With DFT (LDA), we obtain for a two-dimensional (2D) nanosheet of Pb₃SnO₄ (space group #6) (2 ML) (remark: doubtful) an IP of 5.24 eV. Calculations on Al substituting for Si (next to 3 N and 1 O) in BaSi6N8O (space group Cm) (1 in 12) with DFT (LDA) (remark: doubtful: it includes the strain energy of another functional's geometry) yield a ΔE_sub of 1.67 eV. Calculations on anatase-type SnO2 (space group I41/amd) with DFT-r2SCAN yield an arithmetic mean of the Voigt and Reuss shear moduli of 55.49 GPa, an isotropic Young's modulus in the Voigt–Reuss–Hill (VRH) scheme of 149.8 GPa, a C11 of 322.5 GPa, a C12 of 79.15 GPa, a C13 of 121.7 GPa and a C33 of 214.7 GPa. When SnO2 (P42/mnm) is measured, the Young's modulus is 263 GPa (298 K). When SnO2 (rutile, P42/mnm) is measured, the shear modulus is 101.67 GPa (298 K, Hill average from single-crystal constants, ultrasonic pulse). With WC, we obtain for the (0001) face of samarium (Sm) (space group #166) (d_slab = 6.1 Å) a calculated band-gap energy of 0.00 eV. Measurements on bulk Sm (α, R-3m) find a band gap of 0 eV (a metal, no gap). Calculations on the (100) surface of Fe3Co2Ni (space group Cmmm) (7.6 Å film) with MEAM (force field) yield a γ_surf of 2.23 J/m2. Calculations on In8Te2Se3S3 (space group P3m1) with MACE-MPA-0+D3(BJ) (machine-learned potential) yield a V/N of 30.2 Å3/atom. With SevenNet-l3i5 (machine-learned potential), we obtain for a neutral Zn vacancy defect (VZn) in ordered Cd₀.₅Zn₀.₅O (space group #31) (32-atom host supercell, chemical potentials taken from the elemental phases) an E_f of 4.93 eV. With DFT-PBEsol, we obtain for vanadium at the Mo position in TiMoCoAl₅ (space group #123) (on 1 of 4 sublattice sites) a density of states N(E) averaged over approximately EF ± 0.4 eV of 0.779 states/eV per atom. With DFT-PBEsol, we obtain for PbCdTe2 (space group R-3m) a length of lattice vector a of 4.407 Å and a c-axis length of 21.19 Å. Calculations on a two-dimensional (2D) nanosheet of MoSeTe (space group #164) (layer count 1) with RPBE (remark: doubtful) yield an electron affinity of 4.00 eV. Calculations on 1T'-molybdenum ditelluride with DFT-PBE yield a density of states N(E) averaged over approximately EF ± 0.4 eV of 0.366 states/eV per atom. Calculations on TaSiC₂ (space group #156) with SevenNet-l3i5 (machine-learned potential) yield an arithmetic mean of the Voigt and Reuss shear moduli of 67.45 GPa, an isotropic Young's modulus in the Voigt–Reuss–Hill (VRH) scheme of 181.5 GPa, a C11 of 305.2 GPa, a C12 of 128.3 GPa, a C13 of 148.6 GPa and a C33 of 304.4 GPa. With PW91, we obtain for the (101) face of BaCo₂As₂ (space group #139) (d_slab = 7.4 Å) (remark: doubtful) a density of states N(E) averaged over approximately EF ± 0.2 eV of 0.634 states/eV per atom. With vdW-DF, we obtain for P at the O position (PO) (site 2 of 4) in LaYNb₂O₈ (space group #5) (x_P = 6.25%) a net μ_spin per cell of 1 μB and a maximum local spin moment of 0.517 μB. With RPBE, we obtain for the (112̄0) face of ordered Ge₀.₂₅Si₀.₇₅ (space group #160) (H-terminated 3.9 Å slab) an IP of 5.01 eV. With DFT-PBEsol, we obtain for the (001) face of FeB-type titanium monoboride (d_slab = 6.8 Å) a mean nearest-neighbour distance of 2.002 Å, a slab thickness d between the centres of the outermost atoms of 5.669 Å and a shortest interatomic distance of 1.722 Å. Calculations on a two-dimensional (2D) nanosheet of niobium diselenide (NbSe₂) (space group #194) (4 ML) with DFT-PBE yield a workfunction of 5.57 eV. In the lab, NbSe2 (P63/mmc) shows a work function of 5.9 eV. Calculations on the (110) face of monoclinic indium germanate (d_slab = 15.7 Å) with PBE0@PBE yield an IP of 9.17 eV. With DFT-PBEsol, we obtain for the (110) surface of anatase-type ZrO2 (space group I41/amd) (7.1 Å film) an electron affinity of 2.65 eV. Experimentally, ZrO2 (phase not stated) has an electron affinity of 2.5 eV. With rev-vdW-DF2, we obtain for Mo2SSeTe2 (space group P3m1) a length of lattice vector a of 3.380 Å and a c-axis length of 26.80 Å. With DFT-PBEsol, we obtain for a two-dimensional (2D) nanosheet of Ga₆Se₅S (remark: doubtful) an electron affinity of 3.80 eV. With DFT-r2SCAN, we obtain for the (110) surface of MgO (space group Fm-3m) (16.4 Å film) a γ_surf of 2.48 J/m2. As measured, MgO (Fm-3m) has a mean surface energy of 1 J/m² (298 K). With MACE-MPA-0 (machine-learned potential), we obtain for the (001) face of cubic Mo₄GaSe₈ (d_slab = 15.2 Å) a γ_surf of 0.38 J/m2. Calculations on the (112̄0) face of RbYS₂ (space group #166) (d_slab = 8.2 Å) with DFT-PBE yield an IP of 4.49 eV.